Compound	Symmetry	Method	Remark	B/G ratio	Longitudinal speed of sound [km/s]	Transverse speed of sound [km/s]	Average speed of sound [km/s]	θD [K]	κL,min [W/(m·K)]	experiment
Ba5CaAu4	C2/m	DFT (r2SCAN)	metallic, and in good metals electrons carry most of the heat	2.24	2.28	1.20	1.35	116	0.22	-
pure-silica chabazite (SiO2)	-	DFT (r2SCAN)	-	4.22	7.68	3.26	3.69	392	1.0	SiO2 (C2/c): mean speed of sound 5.042 km/s (measured elastic constants); SiO2 (amorphous, fused quartz): longitudinal speed of sound 5.96 km/s, transverse speed of sound 3.74 km/s (298 K, Brillouin scattering); SiO2 (hexagonal): Debye temperature 602 K (from elastic constants)
Gd2Ru2O7	Fd-3m	DFT (r2SCAN)	-	2.24	6.49	3.43	3.84	497	1.4	-
CoMnP2O7	P1	r²SCAN+U	-	2.46	7.24	3.72	4.17	555	1.6	-
Y3ScGe2C	Immm	DFT (r2SCAN)	metallic, and in good metals electrons carry most of the heat	1.37	5.82	3.54	3.91	413	0.91	-
LaYRh2B2N2	P4mm	DFT (r2SCAN)	metallic, and in good metals electrons carry most of the heat	2.38	6.24	3.24	3.62	454	1.3	-
half-Heusler TaCoSn	-	DFT (r2SCAN)	-	1.88	5.17	2.88	3.21	370	0.91	-
TiV2Sb	P42/mmc	DFT (r2SCAN)	metallic, and in good metals electrons carry most of the heat	1.72	5.34	3.05	3.39	400	1.0	-
Ba2Zn2Ga2Cr7Sn2O22	P-3m1	r²SCAN+U	metallic, and in good metals electrons carry most of the heat	2.03	6.54	3.57	3.98	525	1.5	-
quaternary Heusler MnFeNiGa	F-43m	DFT (r2SCAN)	metallic, and in good metals electrons carry most of the heat	2.16	5.21	2.79	3.11	403	1.1	-
Pd3PtIn4	R-3m	DFT (r2SCAN)	metallic, and in good metals electrons carry most of the heat	4.30	3.97	1.67	1.89	217	0.60	-
Sc4Co	I41/amd	DFT (r2SCAN)	metallic, and in good metals electrons carry most of the heat	2.41	5.27	2.72	3.05	323	0.76	-
Ti3V2Sb(PO4)6	R3	r²SCAN+U	-	1.78	7.44	4.22	4.69	603	1.6	-
Ba2NbS4	I4/mmm	r²SCAN+rVV10	metallic, and in good metals electrons carry most of the heat	1.99	5.02	2.75	3.07	309	0.67	-
ZnInSnS4	Imma	DFT (r2SCAN)	metallic, and in good metals electrons carry most of the heat	2.70	4.83	2.41	2.70	287	0.68	-
CuAs2	P21/c	DFT (r2SCAN)	-	1.86	4.64	2.59	2.89	320	0.76	-